Simulation summary

Formula	Space group	System	experiment	Functional	Result
ZnGeN2	R-3m	-1% biaxial strain in the (0001) plane	unstrained ZnGeN2 (orthorhombic, Pna21): band gap 3.3 eV	vdW-DF-C09	calculated smallest direct gap 1.106 eV
B1 CaS	-	uniaxially strained by +1% along [001]	-	PBEsol	hole mass (harmonic mean over directions) 0.475 m_e; shear modulus (Hill average) 41.44 GPa; Young's modulus (Hill average) 101.0 GPa; energy relative to the unstrained cell 0.872 meV/atom; uniaxial stress, positive in tension 1.242 GPa
rock-salt YS	Fm-3m	-	-	PBEsol	electrons' mean free path at 300 K 5.155 nm
K2PdBr4	P4/mmm	uniaxially strained by +3% along [001]	unstrained K2PdBr4 (P4/mmm): optical gap 1.82 eV (single crystal, 8 K, optical absorption)	PBEsol0	calculated smallest direct gap 3.243 eV
BeCdSSe	P3m1	-2.25% biaxial strain in the (0001) plane	-	PBEsol	calculated smallest direct gap 0.696 eV
AlB2-type ZrB2	-	-1.6% isotropic strain within the (11-20) plane	-	PBEsol	strain normal to the (11-20) plane 0.541 %
Mg2STe	P-4m2	-	-	PET-OMAD-S+D3(BJ) (machine-learned potential)	volume 26.5 Å³/atom
TiVSi2	P4/mmm	-	-	MACE-MPA-0 (machine-learned potential)	elastic constant C44 15.42 GPa; Poisson's ratio (Hill average) 0.321